How well do first-principles methods describe laurionite-type Pb(OH)I?

### Volume
| source | value | notes |
|---|---|---|
| measured | 21.56 Å³/atom | diffraction |
| DFT (PBE) | 22.85 Å³/atom | calculated |
| r2SCAN+rVV10 | 21.35 Å³/atom | calculated |
| DFT (PBEsol) | 20.98 Å³/atom | calculated |
| hybrid DFT (HSE06) | 22.37 Å³/atom | calculated |
| DFT (r2SCAN) | 22.11 Å³/atom | calculated |
| SevenNet-0 (machine-learned potential) | 23 Å³/atom | calculated |

### Density
| source | value | notes |
|---|---|---|
| measured | 6.827 g/cm³ | iodolaurionite, single crystal, 288 K, specific gravity |
| DFT (PBE) | 6.38 g/cm³ | calculated |
| hybrid DFT (HSE06) | 6.517 g/cm³ | calculated |
| r2SCAN+rVV10 | 6.83 g/cm³ | calculated |
| DFT (r2SCAN) | 6.59 g/cm³ | calculated |